formula, space group, case, theory, cell volume per atom [A^3/atom], experimental value
RuPbO3, "Imma, No. 74", -, DFT (PBEsol), 12.1, -
TiN, -, +1.6% [111] uniaxial strain, PET-OMAD-S (machine-learned potential), 9.3, unstrained TiN (Fm-3m): volume 9.49 Å³/atom (diffraction)
AlGa6P2As5, "R3m, No. 160", +1% [0001] uniaxial strain, GFN1-xTB (tight binding), 23.4, -
CuAu-ordered InCuS2, -, +2% [100] uniaxial strain, DFT (PBEsol), 20.9, unstrained InCuS2 (I-42d): volume 21.22 Å³/atom (diffraction)
TiPBr, "P3m1, No. 156", (0001) in-plane biaxial strain of -1.5%, PBE+D3(BJ), 20.2, -
W, Im-3m, -4.5% biaxial strain in the (001) plane, PET-OMat-S (machine-learned potential), 15.4, "unstrained W (Im-3m): volume 15.85 Å³/atom (298 K, diffraction)"
NbZrHfN3, "P3m1, No. 156", (0001) in-plane biaxial strain of +1.6%, DFT (r2SCAN), 11.6, -
Sn3HfSe8, "P-3m1, No. 164", (0001) in-plane biaxial strain of -2.4%, PET-OMat-S+D3(BJ) (machine-learned potential), 24.8, -